Computed values

DFT (LDA) run on HfSeTe in P3m1, sheet, 4 layers (remark: doubtful) finished: work function = 5.05 eV
DFT-PBE run on Heusler LiPd2Ge(1 1 0) surface, 8.5 Å thin film finished: work function = 4.04 eV
DFT-PBEsol run on CuMgS2(1 0 0) surface in C2/m, monoclinic, 13.3 Å thin film finished: work function = 5.27 eV
DFT (r2SCAN) run on Al2MnCu(1 1 0) surface in P4/mmm, tetragonal, 5.9 Å thin film finished: work function = 4.70 eV
DFT-PBE run on TaPbSe2(11-20) surface in P-6m2, hexagonal, 3.4 Å thin film finished: work function = 4.31 eV
DFT-PBE run on Ba4HgCdSn2 in R-3m, (10-10) surface, 8.7 Å film finished: work function = 2.75 eV
WC run on FeSb2(0 1 0) surface in Pnnm, orthorhombic, 9.8 Å thin film finished: work function = 4.67 eV
DFT-PBEsol run on BaFe2PAs(1 0 0) surface in I4mm, tetragonal, 5.7 Å thin film (remark: doubtful) finished: work function = 3.73 eV
PW91 run on NiSi(1 0 0) surface in Pmmn, orthorhombic, 9.0 Å thin film finished: work function = 4.81 eV; vs measured: NiSi (Pnma): work function 4.82 eV
DFT (r2SCAN) run on orthorhombic PdSe2(1 0 0) surface, 12.6 Å thin film finished: work function = 5.08 eV; vs measured: PdSe2 (puckered pentagonal layered, Pbca): work function 4.88 eV (film, 20 layers, Kelvin probe force microscopy)
DFT (r2SCAN) run on rock-salt HfN in Fm-3m, (001) surface, 6.7 Å film finished: work function = 2.06 eV; vs measured: HfN (Fm-3m): work function 3.7 eV
DFT (LDA) run on AlCu, (110)-oriented film, ~14 Å thick, outermost Al replaced by In finished: work function = 4.30 eV
DFT-PBEsol run on Ir2Co(1 0 0) surface in Immm, orthorhombic, 6.7 Å thin film finished: work function = 4.74 eV
DFT-PBEsol run on Ru2Al3(0 0 1) surface in I4/mmm, tetragonal, 7.2 Å thin film finished: work function = 3.47 eV
DFT-PBE run on MnP-type ZrTe(1 0 0) surface, 11.1 Å thin film finished: work function = 4.53 eV
DFT-PBEsol run on Ti3Sn2Sb2(0 0 1) surface in C2/m, monoclinic, 16.1 Å thin film finished: work function = 4.12 eV